Computed values

Crystal, Space group, Case, Functional, Remark, Result, expt.
ZrTe2, -, sheet, rSCAN, -, DOS near EF (about ±0.2 eV) 0.294 states/eV per atom, -
Al3Ga2As5, I-4m2, -, r2SCAN, -, average volume per atom 22.8 Å3/atom, -
Bi2SeTe2, R3m, -, PBE+D3(BJ), -, formation energy -0.27 eV atom⁻¹, "Bi2SeTe2 (R-3m): formation enthalpy = -101.6 kJ/mol (powder, 298 K, EMF of concentration cells)"
TiHfF8, P2, -, PET-MAD-S 1.6+D3(BJ) (machine-learned potential), -, average volume per atom 13.7 Å3/atom, -
Ga3Al2P3Bi2, R3m, -, MACE-MPA-0 (machine-learned potential), -, frequency of the lowest Γ-point optical mode (negative values denote imaginary frequencies) 30.26 cm^-1, -
PbSn4GeTe6, C2/m, -, HSEsol, -, theoretical E_gap 0.42 eV, -
Ge4SSe2Te, Pm, -, SevenNet-0 (machine-learned potential), doubtful: it includes the strain energy of another functional's geometry, formation energy -0.19 eV atom⁻¹, -
GeYSbSe4, -, "sheet, on the lattice of GeBiSbSe4", GLLB-SC, -, theoretical lowest direct bandgap 2.167 eV, -
AlScYN3, I4mm, -, PBE, -, volumetric mass density 4.675 g/cm³; average nearest-neighbor distance 2.069 angstrom; a 3.268 angstrom; cell length c 13.49 angstrom; average nearest-neighbor distance at the 6-coordinate Al site 2.223 angstrom, -
GeSe, -, "two-dimensional (2D) nanosheet, biaxial strain ε∥ = +3%", HSE06, -, theoretical E_gap 1.60 eV, -
HfSi5C6, P3m1, -, SevenNet-l3i5+D3(BJ) (machine-learned potential), -, bulk modulus 195 GPa, -
Al2TeSe, R3m, -, LDA, -, directionally averaged hole effective mass (harmonic mean) 0.307 m_0; Voigt–Reuss–Hill shear modulus 16.76 GPa; Hill-averaged Young's modulus 42.11 GPa; C11 86.91 GPa; C12 22.41 GPa, -
Ga2InScO6, R3, -, PBEsol, -, electron effective mass m* 0.29 m_0, -
WVO5, Pmm2, -, PBE, -, average volume per atom 12.9 Å3/atom, -
α-Sn, Fd-3m, -, PBEsol, -, DOS near EF (about ±0.2 eV) 0.070 states/eV per atom; Voigt–Reuss–Hill shear modulus 21.72 GPa; Hill-averaged Young's modulus 55.56 GPa; C11 62.20 GPa; C12 31.77 GPa; C44 27.57 GPa, "C11 = 69 GPa (inelastic neutron scattering), C12 = 29 GPa (diamond), C44 = 36.2 GPa (gray tin, 300 K); Sn (I41/amd): shear modulus = 20 GPa; Sn (β (tetragonal), I41/amd): Young's modulus = 44 GPa"
Al5W, P6_322, +1.6% uniaxial deformation along [0001], PET-MAD-S 1.6 (machine-learned potential), -, average volume per atom 15.2 Å3/atom, -